DFT results

Within r²SCAN, magnesium zinc palladium oxide (MgZn₇Pd₂O₁₀) in P4̄m2 is found to have a volume of 12.0 Å³/atom.
Within r²SCAN, V7WO16 in Fmmm is found to have a volume of 10.0 Å³/atom.
Within r²SCAN, half-Heusler YPdBi in F4̄3m is found to have a volume of 24.9 Å³/atom.
InGaSeS2 in Cmc21 was studied in r²SCAN+rVV10, where its volume equals 23.4 Å³/atom.
Within r²SCAN+rVV10, LiGaGe₂Si₅As₂ in P3m1 is found to have a volume of 21.1 Å³/atom.
Within r²SCAN+rVV10, Ba₂Sb₃As in Pm is found to have a volume of 33.9 Å³/atom.
iron ruthenium silicide (FeRu₃Si₆) in Pbcn was studied in r²SCAN, where its volume equals 13.2 Å³/atom.
Mg2AgB2 in R-3m was studied in r²SCAN, where its volume equals 13.2 Å³/atom.
titanium manganese iron silicide (TiMnFeSi) in F4̄3m was studied in r²SCAN, where its volume equals 11.5 Å³/atom.
Within r²SCAN, AlSi2ON3 in P21/m is found to have a volume of 10.8 Å³/atom.
Measurements on Sr2ZnReO6 (I4/m) find a volume of 12.46 Å³/atom (diffraction). Sr2ZnReO6 in I4/m was studied in r²SCAN, where its volume equals 12.4 Å³/atom.
In the lab, As2O5 (P212121) shows a volume of 12.07 Å³/atom (diffraction). Within HSE, As₂O₅ in P2₁/c is found to have a volume of 11.4 Å³/atom.